Computed values

Al4Si2C5 (R-3m); DFT-r2SCAN; volume: 11.0 Å³/atom
Co4RuBe20Al4Si (R3m); DFT-r2SCAN; volume: 8.9 Å³/atom
Ag (C2/m); DFT-r2SCAN; volume: 17.5 Å³/atom; vs lab value: Ag (Fm-3m): volume = 17.06 Å³/atom (diffraction)
TlGe2BO6 (I41/a); DFT-r2SCAN; volume: 14.0 Å³/atom
perovskite samarium scandate; DFT-r2SCAN; volume: 12.7 Å³/atom; vs lab value: volume = 12.70 Å³/atom (diffraction)
NdAlO₃ (neodymium aluminate) (R3̄c, No. 167); r2SCAN+rVV10; volume: 10.5 Å³/atom; vs lab value: volume = 10.69 Å³/atom (diffraction)
BiCrO₃ (bismuth chromite) (P1̄, No. 2); r2SCAN+U; volume: 13.7 Å³/atom; vs lab value: BiCrO3 (C2/c): volume = 11.78 Å³/atom (7 K, diffraction)
SnSc₂Se₄ (Pnma, No. 62); r2SCAN+rVV10; volume: 24.2 Å³/atom
In₂Ho₄O₉ (Cmc2₁, No. 36); DFT-HSE06; volume: 14.1 Å³/atom
Al₃CuSe (R3̄m, No. 166); DFT-r2SCAN; volume: 19.4 Å³/atom
NaBiTeSe (R3m); HSE06+D3; volume: 27.5 Å³/atom
Al₅CuS₈ thiospinel; DFT-r2SCAN; volume: 17.6 Å³/atom
SiB₂O₅ (P2₁2₁2₁, No. 19); DFT-r2SCAN; volume: 9.7 Å³/atom
Be₁₆Mg₄Se₁₇S₃ (P4̄m2, No. 115); r2SCAN+rVV10; volume: 18.2 Å³/atom
Mo₂ScB₄P (P6̄m2, No. 187); DFT-r2SCAN; volume: 10.5 Å³/atom
Sc₇B₈O₃ (P3̄m1, No. 164); DFT-r2SCAN; volume: 10.3 Å³/atom
Cr20O29S (C2); r2SCAN+U; volume: 9.9 Å³/atom
GaInO₃ (R3̄, No. 148); DFT-r2SCAN; volume: 11.1 Å³/atom; vs lab value: GaInO3 (P63/mmc): volume = 11.42 Å³/atom (diffraction)
Mo₃Na₂CsO₆ (P3̄m1, No. 164); r2SCAN+U; volume: 13.2 Å³/atom
SnInF₆ (R3̄, No. 148); DFT-r2SCAN; volume: 16.7 Å³/atom
Hg₃Er (P6₃/mmc, No. 194); DFT-r2SCAN; volume: 22.8 Å³/atom
Zn₂CdSb₃ (P2₁/c, No. 14); DFT-r2SCAN; volume: 27.2 Å³/atom
ScAlO3 (R3m); DFT-r2SCAN; volume: 10.4 Å³/atom; vs lab value: ScAlO3 (Pnma): volume = 9.30 Å³/atom (293 K, diffraction)
Pb₈NaRbCs₆ (Pa3̄, No. 205); r2SCAN+rVV10; volume: 48.1 Å³/atom